Within DFT-LDA, AlInN2 (aluminum indium nitride) (space group #156) is found to have a transverse speed of sound in a polycrystal of 3.778 km/s and an elastic Debye temperature of 538.7 K.
Within DFT (PBEsol), Ba3NiRu2Ir3As6 (space group #22) (+1.2% biaxial strain parallel to (100)) is found to have a density of states within about 0.4 eV of the Fermi level of 0.593 states/eV per atom, an energy relative to the unstrained cell of 3.044 meV/atom and a mean in-plane stress, positive in tension of 1.911 GPa.
Mg2Y2MnS6 (space group C2/m) (on the lattice of Mg2Sc2MnS6) was studied in r2SCAN meta-GGA, where its calculated band gap equals 1.08 eV.
Within optPBE-vdW, 4H-ZnS (P63mc symmetry prior to optimization) is found to have a volume of 20.4 Å³ per atom. In the lab, it shows a volume of 19.81 Å³/atom (4-layer polytype, diffraction).